Calculated properties

hexagonal AlBNP (P-6m2), -2% biaxial strain in the (0001) plane by PBE+D3(BJ) -> lattice constant a 3.094 Å, lattice constant c 6.499 Å, density 2.551 g/cm³, mean distance to the nearest neighbour 1.786 Å, shortest distance from N to its first shell of neighbours 1.786 Å, longest distance from N to its first shell of neighbours 1.786 Å
orthorhombic TiTaMo$_2$ (Imm2), +3% biaxial strain in the (100) plane by DFT (PBEsol) -> lattice constant a 3.087 Å, lattice constant b 4.572 Å, lattice constant c 9.364 Å, density 10.57 g/cm³, mean distance to the nearest neighbour 2.721 Å, shortest distance from Mo to its first shell of neighbours 2.680 Å
hexagonal Ni$_4$Bi$_3$Sb (P-6m2), +1.5% uniaxial strain along [1-100] by DFT (PBEsol) -> lattice constant a 4.092 Å, lattice constant c 10.28 Å, density 11.06 g/cm³, mean distance to the nearest neighbour 2.602 Å, shortest distance from Sb to its first shell of neighbours 2.646 Å, longest distance from Sb to its first shell of neighbours 2.663 Å
monoclinic ordered Ga$_{0.5}$Al$_{0.5}$N (Cm), -3.6% biaxial strain in the (100) plane by DFT (PBE) -> lattice constant a 11.72 Å, lattice constant b 3.060 Å, lattice constant c 5.293 Å, density 4.891 g/cm³, mean distance to the nearest neighbour 1.878 Å, shortest distance from N to its first shell of neighbours 1.857 Å
orthorhombic Cd$_2$Hg$_2$SeTe$_3$ (Pmm2) by DFT (PBE) -> lattice constant a 4.627 Å, lattice constant b 9.270 Å, lattice constant c 6.517 Å, density 6.461 g/cm³, mean distance to the nearest neighbour 2.793 Å
berndtite (tin(IV) sulfide) (P-3m1), +0.5% uniaxial strain along [1-100] by PBE+D3(BJ) -> lattice constant a 3.680 Å, lattice constant c 5.789 Å, density 4.485 g/cm³, mean distance to the nearest neighbour 2.582 Å, shortest distance from Sn to its first shell of neighbours 2.582 Å, longest distance from Sn to its first shell of neighbours 2.589 Å; vs observed: unstrained SnS2 (hexagonal, P-3m1): a = 3.65, c = 5.88 Å, density = 4.5 g/cm³
trigonal Ga$_5$AlAs$_6$ (P3m1), +1.6% uniaxial strain along [1-100] by DFT (PBE) -> lattice constant a 4.120 Å, lattice constant c 19.89 Å, density 4.734 g/cm³, mean distance to the nearest neighbour 2.494 Å, shortest distance from Al to its first shell of neighbours 2.483 Å, longest distance from Al to its first shell of neighbours 2.506 Å
orthorhombic Ca$_2$CdGe (Fmmm), -1% uniaxial strain along [001] by DFT (PBE) -> lattice constant a 8.005 Å, lattice constant b 10.16 Å, lattice constant c 10.09 Å, density 4.292 g/cm³, mean distance to the nearest neighbour 3.170 Å, shortest distance from Ge to its first shell of neighbours 3.139 Å
hexagonal Ba$_2$CuTe$_3$ (P-6), at 4 GPa by DFT (PBEsol) -> lattice constant a 7.748 Å, lattice constant c 4.677 Å, density 4.924 g/cm³, mean distance to the nearest neighbour 2.684 Å, shortest distance from Cu to its first shell of neighbours 2.415 Å, longest distance from Cu to its first shell of neighbours 2.415 Å
trigonal PbSnCSe (P3m1) by rev-vdW-DF2 -> lattice constant a 3.703 Å, lattice constant c 8.477 Å, density 6.876 g/cm³, mean distance to the nearest neighbour 2.478 Å
trigonal ordered CdSe$_{0.25}$Te$_{0.75}$ (P3m1), -1% biaxial strain in the (0001) plane by DFT (PBE) -> lattice constant a 4.561 Å, lattice constant c 15.19 Å, density 5.532 g/cm³, mean distance to the nearest neighbour 2.785 Å, shortest distance from Cd to its first shell of neighbours 2.687 Å, longest distance from Cd to its first shell of neighbours 2.870 Å
orthorhombic Ta$_2$WMoS$_8$ (Pmm2) by r2SCAN+D3(BJ) -> lattice constant a 3.254 Å, lattice constant b 12.22 Å, lattice constant c 5.646 Å, density 6.646 g/cm³, mean distance to the nearest neighbour 2.422 Å, shortest distance from S to its first shell of neighbours 2.415 Å
orthorhombic HfSn$_2$SiO$_8$ (Pmmm), +1% biaxial strain in the (001) plane by r2SCAN meta-GGA -> lattice constant a 3.115 Å, lattice constant b 6.630 Å, lattice constant c 6.621 Å, density 6.946 g/cm³, mean distance to the nearest neighbour 1.966 Å, shortest distance from Hf to its first shell of neighbours 2.023 Å
rhombohedral InGa$_4$P$_2$Sb$_3$ (R3m), -1.5% biaxial strain in the (0001) plane by DFT (PBEsol) -> lattice constant a 4.134 Å, lattice constant c 51.81 Å, density 5.333 g/cm³, mean distance to the nearest neighbour 2.474 Å, shortest distance from In to its first shell of neighbours 2.539 Å, longest distance from In to its first shell of neighbours 2.816 Å
orthorhombic Mo$_4$IrPt$_2$Ag (Pmm2), -0.75% biaxial strain in the (001) plane by r2SCAN meta-GGA -> lattice constant a 2.722 Å, lattice constant b 4.456 Å, lattice constant c 9.982 Å, density 14.73 g/cm³, mean distance to the nearest neighbour 2.722 Å, shortest distance from Ir to its first shell of neighbours 2.722 Å
monoclinic Sn$_2$OF$_2$ (C2/m), +0.8% biaxial strain in the (100) plane by rev-vdW-DF2 (remark: doubtful: the cell may not be fully relaxed) -> lattice constant a 9.158 Å, density 5.132 g/cm³, mean distance to the nearest neighbour 2.136 Å, shortest distance from O to its first shell of neighbours 2.080 Å, longest distance from O to its first shell of neighbours 2.128 Å, strain normal to the (100) plane -0.587 %; vs observed: Sn2OF2 (C2/m): a = 9.296, b = 8.076, c = 5.074 Å (diffraction structure determination, on the paper's own axes); unstrained Sn2OF2 (C2/m): density = 5.11 g/cm³ (single crystal, measured density)
WZ gallium(III) arsenide by DFT (PBEsol) -> lattice constant a 4.011 Å, lattice constant c 6.610 Å, density 5.218 g/cm³, mean distance to the nearest neighbour 2.461 Å; vs observed: a = 3.989, c = 6.564 Å (powder); GaAs (F-43m): density = 5.31 g/cm³ (crystalline)
monoclinic ordered Sn$_{0.75}$Ge$_{0.25}$O (Cm), at 1.5 GPa by rev-vdW-DF2 -> lattice constant a 4.881 Å, lattice constant b 4.630 Å, lattice constant c 11.52 Å, density 6.287 g/cm³, mean distance to the nearest neighbour 2.078 Å, shortest distance from Ge to its first shell of neighbours 1.946 Å
HfZrTi2W8 (P3m1) by DFT (PBE) -> lattice constant a 5.383 Å, lattice constant c 8.613 Å, density 14.11 g/cm³, mean distance to the nearest neighbour 2.789 Å
tetragonal PbHfO$_2$S (P4/mmm), at 10 GPa by DFT (PBE) -> lattice constant a 4.062 Å, lattice constant c 5.003 Å, density 9.046 g/cm³, mean distance to the nearest neighbour 2.293 Å, shortest distance from S to its first shell of neighbours 2.501 Å, longest distance from S to its first shell of neighbours 2.872 Å
hexagonal Ba$_3$LuV$_2$O$_9$ (P6$_3$/mmc) by PBE+U -> lattice constant a 5.866 Å, lattice constant c 14.22 Å
trigonal CoBr$_2$ (cobalt dibromide) (P-3m1), spins ferromagnetic by rev-vdW-DF2 -> lattice constant a 3.686 Å, lattice constant c 6.051 Å, density 5.103 g/cm³, mean distance to the nearest neighbour 2.567 Å; vs observed: CoBr2 (CdI2 type, P-3m1): a = 3.728 Å; CoBr2 (hexagonal, P-3m1): density = 4.91 g/cm³ (298 K)
trigonal Se (P3221), -1% biaxial strain in the (0001) plane by r2SCAN+D3(BJ) (remark: doubtful) -> lattice constant a 4.273 Å; vs observed: unstrained Se (hexagonal, P3121): a = 4.36 Å (298 K)
trigonal ordered SnS$_{0.5}$Se$_{1.5}$ (P-3m1), at 1.5 GPa by r2SCAN+D3(BJ) -> lattice constant a 3.763 Å, lattice constant c 23.75 Å, density 5.775 g/cm³, mean distance to the nearest neighbour 2.659 Å, shortest distance from S to its first shell of neighbours 2.598 Å, longest distance from S to its first shell of neighbours 2.598 Å
rhombohedral Al$_2$CS (R-3m), -0.5% uniaxial strain along [1-100] by DFT (PBE) -> lattice constant a 3.195 Å, lattice constant c 16.48 Å, density 3.342 g/cm³, mean distance to the nearest neighbour 2.211 Å, shortest distance from Al to its first shell of neighbours 2.110 Å, longest distance from Al to its first shell of neighbours 2.120 Å
Ti4Co7Ge3Si3 (R3m) by r2SCAN meta-GGA -> lattice constant a 10.62 Å, lattice constant c 6.518 Å, density 7.090 g/cm³, mean distance to the nearest neighbour 2.379 Å, shortest distance from Co to its first shell of neighbours 2.281 Å, longest distance from Co to its first shell of neighbours 2.698 Å
trigonal HfW$_3$Mo$_2$N$_6$ (P-3m1), +1% biaxial strain in the (0001) plane by DFT (PBEsol) -> lattice constant a 2.883 Å, lattice constant c 17.12 Å, density 13.55 g/cm³, mean distance to the nearest neighbour 2.183 Å, shortest distance from Hf to its first shell of neighbours 2.262 Å, longest distance from Hf to its first shell of neighbours 2.262 Å
rhombohedral Ag$_3$AsSe$_3$ (R3c) by r2SCAN meta-GGA -> lattice constant a 11.38 Å, lattice constant c 8.962 Å, density 6.304 g/cm³, mean distance to the nearest neighbour 2.486 Å; vs observed: a = 11.299, c = 8.759 Å (diffraction)
orthorhombic LiTi$_3$O$_4$ (Cmmm), at 20 GPa by r2SCAN meta-GGA -> lattice constant a 5.835 Å, lattice constant b 8.035 Å, lattice constant c 2.861 Å, density 5.313 g/cm³, mean distance to the nearest neighbour 1.976 Å, shortest distance from O to its first shell of neighbours 1.903 Å
Mg4CuSe5 (I4/mmm), -0.75% biaxial strain in the (001) plane by DFT (PBEsol) -> lattice constant a 3.774 Å, lattice constant c 27.00 Å, density 4.798 g/cm³, mean distance to the nearest neighbour 2.638 Å, shortest distance from Cu to its first shell of neighbours 2.588 Å, longest distance from Cu to its first shell of neighbours 2.669 Å
orthorhombic FePt$_2$Ni (Cmmm), +1% biaxial strain in the (001) plane by DFT (PBEsol) -> lattice constant a 5.455 Å, lattice constant b 7.248 Å, lattice constant c 2.677 Å, density 15.84 g/cm³, mean distance to the nearest neighbour 2.633 Å, shortest distance from Fe to its first shell of neighbours 2.633 Å; vs observed: unstrained FePt2Ni (ferronickelplatinum, P4/mmm): density = 15.39 g/cm³ (calculated from X-ray cell)
TiPtNi2Si4 (Pm), +1.6% biaxial strain in the (001) plane by DFT (PBE) -> lattice constant a 5.514 Å, lattice constant b 3.793 Å, lattice constant c 5.639 Å, density 6.916 g/cm³, mean distance to the nearest neighbour 2.372 Å, shortest distance from Ni to its first shell of neighbours 2.294 Å